First-principles data

tetragonal Al1 La3 (space group I4/mmm) was studied in GGA-PBEsol, where its enthalpy of formation equals -0.19 eV per atom.

orthorhombic Mn2 Os3 Si1 (space group Immm) (without spin polarization) was studied in r²SCAN, where its enthalpy of formation equals 0.19 eV per atom.

Hf2N2Po (space group P63/mmc) was studied in r²SCAN, where its enthalpy of formation equals -1.48 eV per atom.

tetragonal Ga2 Mg1 N4 Si1 (space group I-42m) was studied in r²SCAN, where its enthalpy of formation equals -0.97 eV per atom.

When LiAlSiO4 (eucryptite) is measured, the formation enthalpy is -507.1 kcal/mol (298 K). LiAlSiO4 (space group Pnma) was studied in r²SCAN, where its enthalpy of formation equals -2.99 eV per atom.

rhombohedral Ba5 Br2 Ga2 In2 Sn4 (space group R-3m) was studied in r2SCAN+rVV10, where its enthalpy of formation equals -1.03 eV per atom.

Within r²SCAN, hexagonal La1 Se2 Tl1 (space group P63/mmc) is found to have an enthalpy of formation of -1.66 eV per atom.

Within r2SCAN+D4, trigonal Bi6 Te5 Y1 (space group P-3m1) is found to have an enthalpy of formation of -0.45 eV per atom.

Within r²SCAN, tetragonal B4 Na1 P5 (space group P-4m2) is found to have an enthalpy of formation of -0.43 eV per atom.

Experimentally, BeAl2O4 (Pnma) has a formation enthalpy of -2301 kJ/mol, or -3.407 eV/atom (298 K, Kubaschewski's thermochemical tables). BeAl2O4 (space group Fd-3m) was studied in r²SCAN, where its enthalpy of formation equals -3.18 eV per atom.

Within r²SCAN, tetragonal Cu4 V5 (space group I4/mmm) is found to have an enthalpy of formation of 0.02 eV per atom.

Within r²SCAN, VSbO4 (space group I41/amd) is found to have an enthalpy of formation of -1.98 eV per atom.